Calculated properties

Compound & Space group & Case & Functional & Remark & Result & observed \\
\hline
YGaO3 & C2/m & - & PBEsol & doubtful & theoretical smallest direct gap 2.959 eV & - \\
WO3 & Pm-3m & +1.6% biaxial strain in the (001) plane & r²SCAN & - & density 6.771 g/cm³; mean distance to the nearest neighbour 1.917 Å; shortest distance from W to its first shell of neighbours 1.899 Å; longest distance from W to its first shell of neighbours 1.934 Å; strain normal to the (001) plane -0.241 % & unstrained WO3 (P21/c): density 7.16 g/cm³ \\
orthorhombic ZnSiN2 & Pna2_1 & +1% (001) biaxial strain, out-of-plane dimension fixed & TPSS & - & theoretical smallest direct gap 3.656 eV & - \\
Mn3ZnC & Pm-3m & ferromagnetic (111) planes stacked antiferromagnetically & PBE & - & density of states within about 0.4 eV of the Fermi level 0.892 states/eV per atom; largest spin moment on one atom 1.667 μB & Mn3ZnC (Pm-3m): ordered moment 1.3 μB (powder, for Mn, 295 K, neutron diffraction) \\
KCo2Hg9 & P6/mmm & - & r²SCAN+rVV10 & - & density of states within about 0.4 eV of the Fermi level 0.493 states/eV per atom; spin polarisation near the Fermi level -32.47 %; largest spin moment on one atom 1.816 μB & - \\
ZnGeN2 & R3m & +1.6% biaxial strain in the (0001) plane & PBEsol & - & theoretical band gap 0.00 eV & ZnGeN2 (Pna21): band gap 3.4 eV (vapor-liquid-solid grown, photoluminescence) \\
HfWN2 & P-6m2 & - & WC & - & density of states within about 0.2 eV of the Fermi level 0.330 states/eV per atom; mean Fermi velocity 2.748 10⁵ m/s & - \\
Ca3Cu2O4Cl2 & I4/mmm & - & PBE & doubtful & density of states within about 0.4 eV of the Fermi level 0.148 states/eV per atom & - \\